Q: What does r²SCAN and r²SCAN+rVV10 give for ferrielectric CIPS?
A: The n (E ∥ z) is 2.165, the nb is 2.699 and the refractive index for light polarized along the a axis is 2.706.

Q: What does r²SCAN and r²SCAN+rVV10 give for WMoSeS3 [P3m1]?
A: The ordinary index of refraction no (E ⊥ c) is 3.797 and the index of refraction for c-polarized light is 2.416.

Task: estimate the r2SCAN meta-GGA result for BiB2O4F [No. 145].
Answer: ordinary index of refraction no (E ⊥ c) 1.893 and index of refraction for c-polarized light 1.924

Q: What does r²SCAN and r²SCAN+rVV10 give for AgGaTeS [No. 9]?
A: The n for E ∥ (θ = 44° from z, φ = 180° from x) is 2.796, the nb is 2.850 and the n for E ∥ (θ = 46° from z, φ = 0° from x) is 2.882.

Task: estimate the r2SCAN meta-GGA result for AgC5O3NH4S [No. 5].
Answer: n for E ∥ (θ = 21° from z, φ = 0° from x) 1.650, nb 1.767 and n for E ∥ (θ = 69° from z, φ = 180° from x) 1.937

Task: estimate the r2SCAN meta-GGA result for Al2Sn2S5 [No. 33].
Answer: refractive index for light polarized along the a axis 2.548, nb 2.574 and index of refraction for c-polarized light 2.702

Q: What does r²SCAN and r²SCAN+rVV10 give for CaSb2F12 [No. 5]?
A: The n for E ∥ (θ = 64° from z, φ = 0° from x) is 1.440, the nb is 1.440 and the n for E ∥ (θ = 26° from z, φ = 180° from x) is 1.444.

Q: What does r2SCAN meta-GGA give for LiSr3Be3(BO3)3F4 [No. 160]?
A: The ordinary index of refraction no (E ⊥ c) is 1.599 and the index of refraction for c-polarized light is 1.543.

In experiments on BN (P63/mmc), the refractive index is 1.5333 (single crystal, at 1000 nm, along c, imaging spectroscopic ellipsometry). In experiments on BN (hexagonal (h-BN), P63/mmc), the refractive index is 2.1 (in the basal plane).
Q: What does r2SCAN meta-GGA give for BN [P-6m2]?
A: The ordinary index of refraction no (E ⊥ c) is 2.122 and the index of refraction for c-polarized light is 1.636.

Q: What does r2SCAN meta-GGA give for Cs4Sb2O5 [No. 8]?
A: The n for E ∥ (θ = 67° from z, φ = 180° from x) is 1.765, the nb is 1.793 and the n for E ∥ (θ = 23° from z, φ = 0° from x) is 1.824.

Task: estimate the r2SCAN meta-GGA result for Li2In2GeS6 [Cc].
Answer: nb 2.113, n for E ∥ (θ = 55° from z, φ = 0° from x) 2.191 and n for E ∥ (θ = 35° from z, φ = 180° from x) 2.259

Task: estimate the r²SCAN and r²SCAN+rVV10 result for Ba5P2OS [No. 36].
Answer: refractive index for light polarized along the a axis 2.622, nb 2.542 and index of refraction for c-polarized light 2.567

In the lab, SeO2 (P42/mbc) shows a refractive index of 1.76 (at 589 nm, in the basal plane) and a refractive index of 1.76 (at 589 nm).
Task: estimate the r2SCAN meta-GGA result for γ-SeO2 [Pmc21].
Answer: refractive index for light polarized along the a axis 2.165, nb 1.975 and index of refraction for c-polarized light 1.830

As measured, ZnO (P63mc) has a refractive index of 2.013 (zincite, at 589 nm, in the basal plane) and a refractive index of 2.029 (along c, 298 K).
Task: estimate the r2SCAN meta-GGA result for wurtzite ZnO [P63mc].
Answer: ordinary index of refraction no (E ⊥ c) 2.086 and index of refraction for c-polarized light 2.101

Q: What does r2SCAN meta-GGA give for RuSbAs [No. 31]?
A: The refractive index for light polarized along the a axis is 4.236, the nb is 4.569 and the index of refraction for c-polarized light is 4.995.

Task: estimate the r2SCAN meta-GGA result for La3GaO6 [No. 36].
Answer: refractive index for light polarized along the a axis 2.001, nb 1.996 and index of refraction for c-polarized light 2.020